Simulation summary

Crystal & Symmetry & System & Method & Remark & Atomic volume [A^3/atom] & observed \\
\hline
cubic CsPbF3 & Pm-3m & +1.5% biaxial strain in the (001) plane & MACE-MPA-0 (machine-learned potential) & - & 24.2 & unstrained CsPbF3 (Pm-3m): volume 22.12 Å³/atom (diffraction) \\
cubic lanthanum hexaboride (LaB$_{6}$) & Pm$\bar{3}$m & P = 4 GPa & WC & - & 9.9 & LaB6 (Pm-3m) at ambient pressure: volume 10.26 Å³/atom (diffraction) \\
monoclinic TiIr$_{2}$PtSi$_{4}$ & Pm & - & PET-OMat-S (machine-learned potential) & - & 15.3 & - \\
monoclinic Na$_{4}$Cu$_{2}$CrO$_{6}$ & Cm & - & PBE+U & - & 14.8 & - \\
hexagonal Mn$_{3}$GeC$_{2}$ & P6$_{3}$/mmc & - & PBE & - & 10.3 & - \\
orthorhombic NbNiSi$_{4}$ & F222 & P = 8 GPa & PET-MAD-S 1.6 (machine-learned potential) & - & 12.9 & - \\
NbW2 & Fmmm & +2.4% biaxial strain in the (001) plane & PBE & - & 17.1 & - \\
monoclinic PbRu$_{3}$O$_{8}$ & C2/m & -3% uniaxial strain parallel to [001] & GFN1-xTB (tight binding) & - & 11.7 & - \\
orthorhombic Zn$_{3}$S$_{2}$Se & C222 & +2.4% uniaxial strain parallel to [010] & Stillinger-Weber (force field) & doubtful: it relaxed to a cell whose proportions differ from the given one's by over 8% & 19.7 & - \\
monoclinic Ga$_{3}$AlO$_{6}$ & Cm & under biaxial strain of +0.8% in the (001) plane & PET-OMat-S (machine-learned potential) & - & 10.8 & - \\
rhombohedral InGa$_{4}$N$_{2}$Sb$_{3}$ & R3m & - & PET-OMat-S (machine-learned potential) & - & 23.1 & - \\
hexagonal NaSb$_{3}$O$_{9}$ & P6/mmm & under biaxial strain of -1% in the (0001) plane & PET-OMat-S (machine-learned potential) & - & 14.5 & - \\
SnSi3O8 & P3 & - & PBEsol & - & 17.6 & - \\
cubic trinickel tetrasulfide (Ni$_{3}$S$_{4}$) & Fd$\bar{3}$m & -1.5% uniaxial strain parallel to [111] & PBEsol & - & 14.3 & unstrained Ni3S4 (Fd-3m): volume 16.05 Å³/atom (diffraction) \\
tetragonal ZrHfO$_{4}$ & I$\bar{4}$m2 & - & MACE-MPA-0+D3(BJ) (machine-learned potential) & - & 14.4 & - \\
tetragonal HfCrFe$_{2}$ & P4/mmm & -1.2% uniaxial strain parallel to [001] & PBE & - & 13.2 & - \\
6H-carborundum & - & - & GFN1-xTB (tight binding) & - & 11.3 & volume 10.36 Å³/atom (6-layer polytype, diffraction) \\
GeSi13 & R3m & -1% biaxial strain in the (0001) plane & PBE & - & 20.3 & - \\
ZnSnN2 & R3m & - & PBEsol & - & 13.5 & - \\
tetragonal In$_{3}$P$_{2}$As & I$\bar{4}$m2 & - & GFN1-xTB (tight binding) & - & 27.0 & - \\
monoclinic WMoSi$_{4}$ & P2 & under biaxial strain of +1% in the (100) plane & PET-OMat-S (machine-learned potential) & - & 13.8 & - \\
Pb3NSb & Pm-3m & - & r2SCAN & - & 26.2 & - \\
La2ScAlO6 & I4/m & +3% biaxial strain in the (001) plane & PBE & - & 12.8 & - \\
rhombohedral Al$_{2}$PBi & R3m & under biaxial strain of +1.5% in the (11$\bar{2}$0) plane & PBE & - & 27.0 & - \\